DFT results

At the r2SCAN level, InW₃ (space group Fm3̄m, #225) shows a V/N of 16.8 Å3/atom.

According to r2SCAN, Ba2Sr2BeO5 (space group P212121) has a formation energy of -2.85 eV/atom.

At the r2SCAN+rVV10 level, Bi₅In₂Ni₃ (space group P3̄m1, #164) shows a D_calc of 10.02 g/cc, an energy relative to the most stable decomposition products of 50 meV per atom, a cohesive energy of the solid of 3.31 eV/atom and a D(EF) of 0.36 per eV per atom.

At the r2SCAN+U level, NiGe2O5 (space group P-1) shows a formation energy of -1.72 eV/atom.

At the r2SCAN+rVV10 level, Ni2MoS5 (space group P21/m) shows a V/N of 16.3 Å3/atom.

According to r2SCAN+rVV10, Bi₂HfO₆Pd (space group P2₁/c, #14) has a D_calc of 9.55 g/cc, an energy relative to the most stable decomposition products of 12 meV per atom and a cohesive energy of the solid of 5.28 eV/atom.

In experiments on O3TiY (Pnma), the volume is 11.47 Å³/atom (127 K, diffraction). At the r2SCAN+U level, O₃TiY (space group P1̄, #2) shows a V/N of 12.6 Å3/atom.

According to r2SCAN+U, BiCdFeO₆Sr (space group R3, #146) has a D_calc of 7.23 g/cc and an energy relative to the most stable decomposition products of 48 meV per atom.

Experimentally, La2CuO4 (Cmce) has a Néel temperature of 325 K (approximate, neutron scattering). At the HSE06 fit to orders, Monte Carlo level, lanthanum cuprate (space group Cmce, #64) (transition: Néel) shows a T_N (HSE06, fit to magnetic configurations) of 209 K.

At the r2SCAN level, Fe₂Ir₄LiMg₂V₃ (space group P3̄m1, #164) shows a D_calc of 11.23 g/cc, an energy relative to the most stable decomposition products of 136 meV per atom, a cohesive energy of the solid of 5.03 eV/atom and a D(EF) of 0.471 per eV per atom.

According to r2SCAN, ZnAl2Si2 (space group P-3m1) has a magnetization M of 0.00 μB per atom.

According to r2SCAN+U+rVV10, O₅V₂Zr (space group Cmcm, #63) has a formation energy of -2.95 eV/atom.

According to PBEsol+DMFT at 600 K with a fixed double counting, FeGa₂MoRu₃Sc (space group Cmme, #67) (double counting: fixed, bands: pbesol, kelvin: 600) has a minimum of the magnetic-ion character at the VBM and at the CBM (DMFT, 0 if gapless or if the gap is set by a wide band) of 0.00 %.

According to G0W0 with spin-orbit coupling, SSbSeTl (space group P2₁/m, #11) has a calculated band gap Eg of 0.45 eV.

According to r2SCAN, SnGe5Si (space group P2221) has a V/N of 23.9 Å3/atom.

At the r2SCAN level, NiPd₅Sr₃ (space group P3̄m1, #164) shows a D_calc of 8.03 g/cc, an energy relative to the most stable decomposition products of 40 meV per atom, a cohesive energy of the solid of 3.93 eV/atom and a D(EF) of 0.47 per eV per atom.